- MgCdTe₂ [Pm, monoclinic]: r²SCAN+rVV10 and r²SCAN frequency of the strongest IR mode 237 1/cm, infrared intensity I_IR of the strongest IR-active phonon 182 km/mol, summed IR intensity ΣI_IR 615 km/mol, frequency of the highest polar LO mode 283 1/cm
- Cr2OSe [P21/m]: r²SCAN and HSE06 frequency of the highest polar LO mode 601 1/cm
- Cu₂MgO₄ [R3m, rhombohedral], at a temperature of 600 K: r2SCAN heat-carrier mean free path (median) 32 nm, median group velocity of heat-carrying phonons 3.6 km/s, median lifetime of heat-carrying phonons 7.5 ps
- C49 TiSi2 [Cmcm]: r2SCAN plasma energy ħω_p 3.3 eV, rms electron speed at E_F 0.49 ×10⁶ m/s, DOS at E_F summed over both spin channels 0.25 per eV per atom, EPC constant λ 0.20, transport e-ph coupling strength (λ_tr) 0.19, phonon energy at which the cumulative transport electron-phonon coupling reaches half its total 37 meV; vs expt.: TiSi2 (Fddd): plasma energy 4.2 eV (Drude fit to optical constants)